compound	space group	system	theory	atomic volume [Å3/atom]	experimental value
Ti4PbSiN2	P-6m2	-	r²SCAN	13.7	-
orthorhombic Mn5Co6In	Cmmm	-	PBEsol	11.6	-
monoclinic Zn4SeTe2S	Cm	-	r²SCAN	24.7	-
orthorhombic MgCd2SnO4	Imm2	at p = 10 GPa	PBEsol	12.8	-
Gd2S3-type Y2O3	-	(001) in-plane biaxial strain of -0.8%	r²SCAN	12.7	unstrained Y2O3 (Ia-3): volume = 14.81 Å³/atom (diffraction)
trigonal Au2In2Sb	P3m1	at p = 3 GPa	BEEF-vdW	25.0	-
hexagonal CaAuAs	P-62m	-	PET-OMAD-S (machine-learned potential)	20.4	-
monoclinic BaZrPbO5	C2/c	(100) in-plane biaxial strain of +1%	r²SCAN	17.0	-